Computed values

When Sr4As2ClBr (P-1) (at 3 GPa) is calculated with r2SCAN meta-GGA, the calculated band gap is 0.64 eV.

When Mg₄S₇Sn₃ (Imm2, No. 44) (at a pressure of 1 GPa) is calculated with DFT-LDA, the calculated band gap is 0.20 eV.

We ran HISS on CrBiSe2 (R-3m) and found that its calculated band gap is 0.00 eV.

We ran DFT (PBEsol) on AlBaZn₂ (Cmcm, No. 63) and found that its calculated band gap is 0.00 eV.

We ran WC on Pd₃Rh (Cmmm, No. 65) and found that its calculated band gap is 0.00 eV.

We ran HSE06 hybrid DFT on HgO₅Pb₄ (I4/m, No. 87) and found that its calculated band gap is 1.69 eV.

We ran r²SCAN+SOC on CuAuSn (I4/mmm) (+1.2% uniaxial strain along [100]) and found that its calculated band gap is 0.00 eV.

When cubic AgCl₆Cs₂In is calculated with GW (G0W0@HSE06), the calculated band gap is 3.12 eV.

When ordered W₀.₂₅Mo₀.₇₅ (P2/m, No. 10) (uniaxial strain ε = -0.75% along [001]) is calculated with WC, the calculated band gap is 0.00 eV.

We ran HISS on Nb₅Si₃ (I4/mcm, No. 140) (uniaxial strain ε = +3% along [100]) and found that its calculated band gap is 0.00 eV. In experiments on unstrained Nb5Si3 (I4/mcm), the band gap is 0 eV (metallic, no gap).

We ran r2SCAN meta-GGA on Ba₂O₆TeZn (R-3m, No. 166) and found that its calculated band gap is 2.77 eV. Experimentally, it has a band gap of 3.52 eV (12-layer polytype, powder, UV-visible absorption).

When AuCu₂Pd₆Sn₃ (Pmmm, No. 47) (-0.75% (010) biaxial strain) is calculated with HSEsol+SOC, the calculated band gap is 0.00 eV.